Computed values

PET-MAD-S 1.6 (machine-learned potential) predicts that O₈PbSiSn₂ (space group C2/m, monoclinic) has a lowest optical phonon at the zone centre (negative if imaginary) of 105.0 cm⁻¹, a mean lattice thermal conductivity at 300 K of 10.16 W/(m K) and a mean lattice thermal conductivity at 300 K with a single isotope of each element of 10.28 W/(m K).
r2SCAN predicts that CaS₅Se₃Zn₇ (space group P3m1, trigonal) has a density of 4.247 g/cm³, a mean distance to the nearest neighbour of 2.384 Å, a lattice constant a of 3.921 Å, a lattice constant c of 26.28 Å and a mean distance from the Ca site to its 4 nearest neighbours of 2.706 Å.
r2SCAN gives AgHfInZn (space group P4mm, tetragonal) (remark: without LO-TO splitting) a top optical phonon of 178 cm-1.
BLYP gives Co₂NiSn₄ (space group R3̄m, rhombohedral) a density of states within about 0.2 eV of the Fermi level of 0.741 states/eV per atom.
rev-vdW-DF2 gives 2H-S₂W (space group P6₃/mmc, hexagonal) a volume of 18.0 Å³/atom. Experiment gives it a volume of 17.68 Å³/atom (diffraction).
r2SCAN predicts that MoN (space group P6₃/mmc, hexagonal) (+1.5% strain applied along the [0001] axis) has a phonon-limited resistivity at 300 K of 18.9 μΩ cm.
PBEsol gives Ga₂MgSe₂Te₂ (space group C2, monoclinic) ((100) in-plane biaxial strain of +1%) (remark: without LO-TO splitting) a top optical phonon of 262 cm-1.
r2SCAN predicts that scheelite SrWO4 (space group I41/a) (+1.6% uniaxial strain along [110]) has an energy relative to the unstrained cell of 1.145 meV/atom and a uniaxial stress, positive in tension of 1.543 GPa.